Simulation summary

formula, symmetry, system, functional, volume [Å³ per atom], experiment
scandium orthoaluminate perovskite, -, -, PBEsol, 9.3, "volume = 9.30 Å³/atom (293 K, diffraction)"
trigonal MoVS3Te, "P3m1, no. 156", under biaxial strain of +2.4% in the (0001) plane, PBE+D3(BJ), 19.0, -
hexagonal Lu2MoN2O2, "P-6m2, no. 187", -, MACE-MPA-0 (machine-learned potential), 14.2, -
tetragonal W2AuAl5, "P4/mmm, no. 123", -, EAM (force field), 17.0, -